With LDA, we obtain for orthorhombic CsO3Cl [Pmn21, No. 31] (ε_biax = +3% in the (100) plane) a volume of 17 Å³/atom. In experiments on unstrained CsO3Cl (R3m), the volume is 19.67 Å³/atom (298 K, diffraction).
Calculations on galena (lead(II) sulfide) [Fm-3m, No. 225] (pressure: 2 GPa) with AM05 yield a volume of 26 Å³/atom. In experiments on PbS (Fm-3m) at ambient pressure, the volume is 25.86 Å³/atom (120 K, diffraction).
Calculations on LiInO2 [I41/amd] (-2.4% biaxial strain in the (001) plane) with RPBE yield a volume of 12 Å³/atom.
Calculations on CsNaPb2Br6 [P4/mmm] (at 2 GPa) with PBEsol yield a volume of 37 Å³/atom.
Calculations on rhombohedral ZnZrI6 [R3, No. 146] with PBE+D3(BJ) yield a volume of 36 Å³/atom.
With MACE-MPA-0 (machine-learned potential), we obtain for SnSi3C2Ge2 [Cm] a volume of 16 Å³/atom.
With LDA, we obtain for double perovskite Ba2LuNbO6 a volume of 14 Å³/atom.
Calculations on monoclinic SnGe3Se3Te [Pm, No. 6] with rev-vdW-DF2 yield a volume of 26 Å³/atom.
With PBEsol, we obtain for tetragonal LaMnPS [P4/nmm, No. 129] (pressure: 12 GPa) a volume of 16 Å³/atom.
With r²SCAN+D3(BJ), we obtain for YSc2InN4 [I4/mmm] a volume of 12 Å³/atom.
Calculations on RbO3Cl [R3m] with r2SCAN yield a volume of 17 Å³/atom. In experiments on it, the volume is 17.51 Å³/atom (diffraction).
Calculations on rhombohedral Pt4GeSi3 [R3m, No. 160] with PBE yield a volume of 16 Å³/atom.